CFNaO3Sr (#187) was studied in PBEsol+D3 (remark: doubtful), where its reciprocal of the direction-averaged inverse hole effective mass equals 1.827 m₀. NiSiZn2 (#139) was studied in hybrid DFT (HSE06), where its bulk modulus equals 126 GPa. Within DFT (LDA), Sb2S2Se (R-3m) (remark: doubtful: the gap is so narrow that the bands may be crossed or inverted) is found to have a calculated min. direct gap of 0.064 eV. Experimentally, Sb2S2Se (alloy, Pnma) has a band gap of 1.42 eV (film, optical transmission). Al3AsPSb (#8) was studied in DFT (PBEsol), where its polycrystalline transverse sound velocity equals 3.221 km s⁻¹ and its elastic Debye temperature θD equals 370.3 K. Within DFT (r2SCAN), magnesium molybdate (#63) (remark: doubtful) is found to have an effective mass of electrons of 3.17 m₀. Pb2HfTiSe6 (P-1) was studied in PET-MAD-S 1.6 (machine-learned potential), where its modulus of rigidity (Hill average) equals 12.40 GPa, its Young's modulus E in the Hill approximation equals 31.59 GPa, its maximum phonon frequency at Γ (simulation cell) equals 270.9 cm⁻¹, its Poisson's ratio (Hill) equals 0.273, its vL (polycrystal) equals 2.433 km s⁻¹ and its polycrystalline transverse sound velocity equals 1.359 km s⁻¹. Within PET-OMat-S (machine-learned potential), ordered In0.5Al0.5P0.75Sb0.25 (#160) (-1% (11-20) biaxial strain) is found to have a lowest optical-branch frequency at the BZ center (negative for an imaginary mode) of 39.15 cm⁻¹. Within SCAN, Ag2CdGeTe4 (#82) (remark: doubtful: it includes the strain energy of another functional's geometry) is found to have a formation enthalpy of -0.17 eV/atom. Within r2SCAN+D3(BJ), ordered Hf0.5Zr0.5S0.75Se1.25 (#156) is found to have a calculated min. direct gap of 1.259 eV. AuMg2Sc (#216) was studied in vdW-DF3-opt1, where its formation enthalpy equals -0.45 eV/atom. Cd3SeTe2 (#186) was studied in r2SCAN+D4, where its calculated energy gap equals 0.77 eV. Within DFT (PBEsol), Cl6Cs2IrLi (#225) is found to have a mean atomic volume of 24.9 Å³ per atom. AuInSb2 (#25) (at the lattice parameters of InGaSb2) was studied in DFT (PBEsol) (remark: doubtful: the cells may differ in a second way, such as a distortion that only some of them made, so their differences needn't come from the stated change), where its lowest optical-branch frequency at the BZ center (negative for an imaginary mode) equals 35.16 cm⁻¹. HfSi2GeO8 (Cmm2) (at 1.5 GPa) was studied in DFT (PBEsol), where its lowest optical-branch frequency at the BZ center (negative for an imaginary mode) equals 42.41 cm⁻¹, its mean high-frequency relative permittivity equals 4.220 and its directionally averaged long-wavelength refractive index equals 2.054. gallium(III) selenide (#109) ((001)-plane biaxial strain: +2.4%, cell clamped out of plane) was studied in DFT (PBEsol), where its lowest optical-branch frequency at the BZ center (negative for an imaginary mode) equals 39.71 cm⁻¹, its mean high-frequency relative permittivity equals 6.042, its directionally averaged long-wavelength refractive index equals 2.458 and its signed birefringence (nε − nω) equals -0.112. In the lab, unstrained Ga2Se3 (F-43m) shows a refractive index of 2.7 (Wemple-DiDomenico fit to the index from reflectance below the gap). In the lab, unstrained Ga2Se3 (phase not stated) shows an electronic permittivity of 8.9. MoS4Zr (#59) (+3.6% [100] uniaxial strain) was studied in GFN1-xTB (tight binding) (remark: doubtful: it relaxed to a cell whose proportions differ from the given one's by over 8%), where its lowest optical-branch frequency at the BZ center (negative for an imaginary mode) equals 24.34 cm⁻¹.